First-principles data

At the HSE06 level, Ga2PSb (P-4m2) (on the lattice of Ga2AsSb) shows a calculated minimum vertical band gap of 0.648 eV.
According to r²SCAN, Al2BiScO6 (I-42m, #121) (under an applied pressure of 5 GPa) has a calculated minimum vertical band gap of 3.261 eV.
At the vdW-DF-cx level, NbLaBa2O6 (C2/m, #12) (uniaxial [001] strain of +3%, laterally clamped) shows a calculated minimum vertical band gap of 3.067 eV.
According to mBJ, Sr2PbSnO6 (Fm-3m) (on the lattice of Sr2TiSnO6) has a calculated minimum vertical band gap of 2.395 eV.
At the HSE06@PBE level, ZnSiN2 (R3m, #160) (under an applied pressure of 9 GPa) shows a calculated minimum vertical band gap of 2.441 eV.
At the HSE06 level, AlYSc2O6 (P-6m2, #187) shows a calculated minimum vertical band gap of 5.107 eV.
At the r2SCAN+rVV10 level, Ga2CdO4 (R3m, #160) shows a calculated minimum vertical band gap of 2.069 eV. Experimentally, Ga2CdO4 (Fd-3m) has a band gap of 3.5 eV (powder, diffuse reflectance).
According to r²SCAN, TaVO5 (Pnma) (-1.2% biaxial strain in the (001) plane) has a calculated minimum vertical band gap of 2.527 eV.